crystal; symmetry; experiment; method; result
AuBi; Cmcm; -; r2SCAN meta-GGA; frequency of the lowest Γ-point optical mode (negative values denote imaginary frequencies) 50.45 cm^-1
hcp Al; P63/mmc; Al (Fm-3m): volume = 16.41 Å³/atom (diffraction); MACE-MPA-0 (machine-learned potential); cell volume per atom 16 Å³ per atom